Simulation summary

Task: estimate the rMS-RPBEl result for LaScPd2In2 [P-3m1] (remark: doubtful: it includes the strain energy of another functional's geometry).
Answer: energy of formation -0.77 eV per atom

Q: What does SCAN+rVV10 give for Sb₃TeS [P2/c] (2 + 2 superlattice)?
A: The density of states within about 0.4 eV of the Fermi level is 0.398 states/eV per atom.

As measured, Hf2Ga (I4/mcm) has a volume of 19.74 Å³/atom (diffraction).
Q: What does DFT (PBEsol) give for Hf2Ga [I4/mcm]?
A: The volume is 19.3 Å³ per atom.

Q: What does r2SCAN+D3(BJ) give for a sheet of HfBiTe (two layers, parallel, Te over Te) (remark: doubtful)?
A: The work function is 4.66 eV.